Simulation summary

DFT-PBEsol gives antifluorite sodium sulphide (Fm-3m) (+3% biaxial strain parallel to (110)) a calculated min. direct gap of 2.207 eV.

Experimentally, unstrained CdTe (F-43m) has a band gap of 1.4 eV (298 K, direct). HSE06@PBE gives cubic cadmium telluride (+0.5% biaxial strain parallel to (001)) a calculated min. direct gap of 1.391 eV.

As measured, unstrained Si (crystalline silicon, Fd-3m) has a smallest direct gap of 3.35 eV (E0' transition). AM05 predicts that hexagonal diamond silicon (P63/mmc) (+0.5% [11-20] uniaxial strain) has a calculated min. direct gap of 0.941 eV.

DFT (LDA) predicts that GaBP2 (R3m) (shear strain of +1.8% between the [0001] and [1-100] directions) has a calculated min. direct gap of 1.304 eV.

GW (G0W0 from PBE) predicts that AlBN2 (P3m1) (-2.25% uniaxial strain along [1-100]) has a calculated min. direct gap of 6.649 eV.

GW (G0W0 from PBE) predicts that ordered Ge0.25Si0.75 (P3m1) (-1% [0001] uniaxial strain) has a calculated min. direct gap of 1.129 eV.

PBE0@PBE gives zircon-type ZrSiO4 a calculated min. direct gap of 7.974 eV.

PBE0@PBE predicts that ordered ZnS0.5Se0.5 (P-4m2) (+4.5% biaxial strain parallel to (001)) has a calculated min. direct gap of 3.181 eV.

HSE06@PBE gives InAl2PAs2 (P3m1) (in the GaAl2PAs2 lattice) a calculated min. direct gap of 2.078 eV.

When unstrained SiO2 (P42/mnm) is measured, the optical gap is 8.75 eV (single crystal, 290 K, optical absorption threshold). WC gives β-cristobalite SiO2 (I-42d) (+2% uniaxial strain along [001]) a calculated min. direct gap of 5.879 eV.

hybrid DFT (HSE06) gives ordered Mg0.75Zn0.25O (P4/mmm) a calculated min. direct gap of 5.308 eV.

DFT (r2SCAN) predicts that YGaN2 (P-4m2) (-3% biaxial strain parallel to (001)) has a calculated min. direct gap of 2.158 eV.

DFT-PBE predicts that CsAu (cesium auride) (Pm-3m) (external pressure of 4.5 GPa) has a calculated min. direct gap of 0.746 eV.

When ScN (rock-salt, Fm-3m) is measured, the smallest direct gap is 2.1 eV. DFT-PBEsol gives layered hexagonal scandium mononitride a calculated min. direct gap of 1.043 eV.

HSE06@PBE predicts that rock-salt calcium telluride (+2% biaxial strain parallel to (001)) has a calculated min. direct gap of 3.543 eV.

Experimentally, unstrained SiC (3C, F-43m) has a smallest direct gap of 6.0 eV (298 K). GW (G0W0 from PBE) gives 3C-SiC (F-43m) (+0.5% biaxial strain in the (001) plane) a calculated min. direct gap of 5.583 eV.

hybrid DFT (HSE06) predicts that ordered Hg0.5Zn0.5Se (P3m1) (in the HgZnS2 lattice) has a calculated min. direct gap of 1.190 eV.

DFT-PBEsol gives ordered Sc0.5Al0.5N (R3m) (+1% [1-100] uniaxial strain) a calculated min. direct gap of 3.082 eV.

DFT-PBEsol gives half-Heusler TiCoAs a calculated min. direct gap of 2.075 eV.

GW (G0W0 from PBE) predicts that SrGaSiH (P3m1) has a calculated min. direct gap of 1.653 eV.

As measured, unstrained LiF (Fm-3m) has a band gap of 13.7 eV (single crystal, optical absorption). HSE06@PBE predicts that rock-salt lithium fluoride (+1.5% [001] uniaxial strain) has a calculated min. direct gap of 11.31 eV.

HSE06@PBE predicts that CaAl2Si2-type BaMg2As2 (P-3m1) has a calculated min. direct gap of 2.228 eV.

DFT (r2SCAN) gives BaScGeH (P-6m2) (remark: doubtful: the gap is so narrow that the bands may be crossed or inverted) a calculated min. direct gap of 0.453 eV.

In the lab, unstrained LiO (P63/mmc) shows an optical gap of 3.0 eV (powder, 295 K, UV/Vis diffuse reflectance). GLLB-SC gives hexagonal lithium peroxide (+3% biaxial strain parallel to (11-20)) a calculated min. direct gap of 4.278 eV.